* Cu2InScO4 (C2/m): DFT-PBEsol average volume per atom 13.2 Å³/atom
* TaPt (P4/nmm): PET-OMat-S (machine-learned potential) average volume per atom 17.0 Å³/atom
* Ga2Al3P5 (R3m), at 1 GPa: DFT (r2SCAN) average volume per atom 20.2 Å³/atom
* SnGeMo2O8 (Imm2): hybrid DFT (HSE06) (remark: not the ground state) average volume per atom 11.0 Å³/atom
* WPO4 (Amm2): DFT-PBEsol (remark: doubtful: two programs disagree under PBEsol) average volume per atom 15.5 Å³/atom
* RhAu (P4/mmm): DFT (r2SCAN) average volume per atom 15.8 Å³/atom
* ordered Hg0.75Zn0.25Se (I-42m): r2SCAN+rVV10+SOC average volume per atom 26.9 Å³/atom
* SrZrCo2 (P4/mmm): MACE-MPA-0 (machine-learned potential) average volume per atom 20.4 Å³/atom
* GaAl4PSb4 (R3m): MACE-MPA-0 (machine-learned potential) average volume per atom 27.8 Å³/atom
* Cd3Zn2Al (Cmmm): hybrid DFT (HSE06) average volume per atom 19.7 Å³/atom
* Co5Ir (C2/m): DFT (r2SCAN) (remark: doubtful) average volume per atom 11.7 Å³/atom
* Zr4PtCu (Cmmm): DFT (r2SCAN) average volume per atom 19.7 Å³/atom
* HfInSeS (R3m): DFT (r2SCAN) average volume per atom 25.0 Å³/atom
* BaZn3Ga (I4mm): r2SCAN+D3(BJ) average volume per atom 21.4 Å³/atom
* Sc2RuP (Amm2): DFT-PBEsol average volume per atom 17.0 Å³/atom
* Si2CSn (Fmm2), +3.6% isotropic strain within the (001) plane: MS1 average volume per atom 19.7 Å³/atom
* MnCuZn6 (P4/mmm): DFT-PBEsol (remark: doubtful: it relaxed to a cell whose proportions differ from the given one's by over 8%) average volume per atom 13.1 Å³/atom
* Ba2LaTaS6 (R-3): r2SCAN+D3(BJ) average volume per atom 26.8 Å³/atom
* Li2ZrP2 (P-3m1): PET-OMat-S (machine-learned potential) average volume per atom 17.1 Å³/atom
* SbAsO4 (I41/a): r2SCAN+rVV10 average volume per atom 12.0 Å³/atom [measured: SbAsO4 (P21/m): volume 14.65 Å³/atom (diffraction)]
* CsLiMgO2 (C2/m): AM05 average volume per atom 15.4 Å³/atom
* Nb2IrCo3 (R-3m): HISS average volume per atom 13.3 Å³/atom
* ordered Ga0.5Al0.5P (Pmm2): GFN1-xTB (tight binding) average volume per atom 22.0 Å³/atom
* Pb6S5Se (C2/m): DFT (r2SCAN) average volume per atom 27.1 Å³/atom